Simulation summary

| Compound | Space group | Case | Functional | Remark | Result | observed |
|---|---|---|---|---|---|---|
| Zr2FePd9 | P4/mmm, #123 | neutral C at an interstitial site (C(i)), 24-atom cell | r²SCAN | doubtful: the result may have an error that comes from the set-up or the analysis | largest spin moment on one atom 3.144 μB | - |
| (010) FeCo2B surface | Pnma, #62 | 16.3 Å film | HISS | doubtful: the cells may be in different spin or electronic states, so their differences needn't come from the stated change | largest spin moment on one atom 3.171 μB | - |
| CaMnF6 | Fm-3m, #225 | - | PBEsol+U | - | largest spin moment on one atom 2.861 μB | - |
| Cs2SrMnBr6 | P-3m1, #164 | - | r2SCAN+rVV10 | - | largest spin moment on one atom 4.607 μB | - |
| MnZn3Te4 | P-42m | - | MS1 | - | largest spin moment on one atom 4.305 μB | - |
| Ba2LaRuO6 | R-3, #148 | - | r2SCAN+rVV10 | not the ground state | largest spin moment on one atom 1.819 μB | Ba2LaRuO6 (P-1): ordered moment 1.96 μB (powder, for Ru, neutron diffraction) |
| NiCN2 (nickel carbodiimide) | Cmcm, #63 | - | r²SCAN | - | largest spin moment on one atom 1.422 μB | - |
| RbEuAsS3 | P21/c, #14 | - | PBEsol+SOC | doubtful | largest spin moment on one atom 6.539 μB; largest orbital moment on one atom, in size 0.196 μB | - |
| CsCeCdSe3 | Cmcm | - | HSE12s | - | largest spin moment on one atom 0.988 μB | - |
| Sr3VSi2O8 | P-3m1 | - | r²SCAN | - | largest spin moment on one atom 2.354 μB | - |
| (100) CuMnBiSe3 surface | P21/m, #11 | 15.1 Å film | HLE16 | not the ground state | largest spin moment on one atom 4.556 μB | - |
| Sr4HfO6 | R-3c, #167 | neutral H at an interstitial site (H(i)), 44-atom cell | r2SCAN+D3(BJ) | - | largest spin moment on one atom 0.041 μB | - |
| (001) iron metagermanate clinopyroxene surface | C2/c, #15 | 10.0 Å film | HSE12 | - | largest spin moment on one atom 3.600 μB | - |
| Mn2Ga2Se5 | P-3m1 | sheet, 1 layer | HSE | not the ground state | largest spin moment on one atom 4.596 μB | - |
| LiFeC2O6 | R-3 | - | TASK | not the ground state | largest spin moment on one atom 4.289 μB | - |
| CuCo2As2O8 | P-1 | (001) surface, 12.4 Å film | r2SCAN+rVV10 | - | largest spin moment on one atom 2.637 μB | - |
| Cs2CdNiF6 | Fm-3m, #225 | - | PBEsol+U | not the ground state | largest spin moment on one atom 1.787 μB | - |
| Pb2ZnReO6 | I4/m, #87 | - | HSE | - | largest spin moment on one atom 0.918 μB | - |
| CsSmS2 | R-3m, #166 | - | PBEsol+D3(BJ)+U+SOC | - | largest spin moment on one atom 4.922 μB; largest orbital moment on one atom, in size 2.792 μB | - |
| NiV2F12 | P-1, #2 | - | rVV10 | - | largest spin moment on one atom 1.681 μB | - |
| (010) double perovskite Ca2FeOsO6 surface | P21/c, #14 | 8.3 Å film | HSE | doubtful | largest spin moment on one atom 4.177 μB | - |
| tavorite LiNiSO4F | - | - | PBEsol+U | - | largest spin moment on one atom 1.783 μB | - |
| Pu2O2S | P-3m1 | (10-11) surface, 8.8 Å film | r²SCAN | doubtful: the cell isn't fully relaxed | largest spin moment on one atom 5.097 μB | - |
| Mn2Cr3FeO8 | R-3m, #166 | - | r²SCAN | - | largest spin moment on one atom 4.058 μB | - |